First-principles data

crystal, symmetry, case, observed, theory, remark, result
AlBNP, P3m1, (0001)-plane biaxial strain: -1%, -, DFT (PBEsol), -, computed band gap 0.95 eV
ZrCuSiAs, P4/nmm, +2% biaxial strain in the (001) plane, -, PET-OMAD-S (machine-learned potential), -, "energy relative to the unstrained cell 8.869 meV/atom; mean in-plane stress, positive in tension 4.422 GPa"
Bi₂Te₃, -, free-standing 2D crystal, -, r2SCAN+D3(BJ), -, ionization energy 5.62 eV
TaInSe₄, P6̄m2, pressure: 2 GPa, -, optB88-vdW, -, density of states within about 0.2 eV of the Fermi level 0.828 states/eV per atom
Ni₄Fe₂GeSi, P4/mmm, -, -, DFT-LDA, -, lattice constant a 3.501 Å; lattice constant c 6.936 Å; density 8.736 g/cm³; mean distance to the nearest neighbour 2.444 Å; shortest distance from Fe to its first shell of neighbours 2.434 Å; longest distance from Fe to its first shell of neighbours 2.494 Å
LuLaK₂Te₄, C2/m, -, -, DFT (PBEsol), -, bulk modulus 29 GPa
OsSe2, Pa-3, -, volume 17.52 Å³/atom (diffraction), MACE-MPA-0 (machine-learned potential), -, volume 17.9 Å³ per atom
Sn₂Ge₂SeTe₃, Cm, uniaxially strained by -1% along [001], -, revPBE, -, volume 31.2 Å³ per atom
Cu₆STe₅, Pmm2, (001)-plane biaxial strain: +0.5%, -, DFT-LDA, -, density of states within about 0.4 eV of the Fermi level 0.489 states/eV per atom
ReMoTe₄, -, free-standing 2D crystal, -, rSCAN, -, density of states within about 0.2 eV of the Fermi level 0.332 states/eV per atom
SnSi₂O₆, C2, -, -, DFT-LDA, -, mean distance from the Sn site to its 4 nearest neighbours 1.927 Å
ZnNiSe₂, R3̄m, (0001)-plane biaxial strain: -1.6%, -, PET-OMat-S (machine-learned potential), -, volume 17.1 Å³ per atom
NiO, -, "free-standing 2D crystal, ε_biax = -2% in plane", -, DFT-LDA, -, computed band gap 0.00 eV
Zn₅Ge, R32, "under biaxial strain of +2.25% in the (0001) plane, other dimensions fixed", -, DFT (PBE), -, "density of states within about 0.2 eV of the Fermi level 0.247 states/eV per atom; mean in-plane stress, positive in tension 3.545 GPa"
ordered CdSe₀.₅Te₀.₅, R3m, -, -, DFT (PBEsol), -, bulk modulus 46 GPa
ReWS₄, P6̄m2, pressure: 4 GPa, -, rev-vdW-DF2, -, density of states within about 0.2 eV of the Fermi level 0.537 states/eV per atom; largest spin moment on one atom 0.000 μB
NbTaK₂O₆, P4/mmm, -, -, DFT (PBEsol), doubtful, electron effective mass 0.39 electron masses
NbTiNO₃, P2₁, -, -, DFT (PBEsol), -, formation energy -2.50 eV per atom
ordered In₀.₂₅Ga₀.₇₅Sb, R3m, -, "In0.25Ga0.75Sb (alloy, F-43m): band gap 0.5 eV (polycrystal, 300 K, electrical and optical)", PBE0+D3(BJ), -, computed smallest direct gap 0.632 eV
VN, P6̄m2, lattice fixed to that of NbN, -, DFT (r2SCAN), -, mean Fermi velocity 2.155 10⁵ m/s
NbHf₂ZrN₄, Cmmm, -, -, PET-MAD-S 1.6 (machine-learned potential), -, formation energy -1.74 eV per atom
Ga₆AsN₅, P31m, (0001)-plane biaxial strain: +1.6%, -, DFT (PBE), -, "hole mass (harmonic mean over directions) 0.281 m_e; energy relative to the unstrained cell 6.339 meV/atom; mean in-plane stress, positive in tension 4.689 GPa"
PbYPS, P4/mmm, (001)-plane biaxial strain: -1.2%, -, SevenNet-0 (machine-learned potential), -, "energy relative to the unstrained cell 4.214 meV/atom; mean in-plane stress, positive in tension -2.365 GPa"
ordered Sn₀.₅Ge₀.₅, P6₃mc, pressure: 0.5 GPa, -, GFN1-xTB (tight binding), -, volume 28.1 Å³ per atom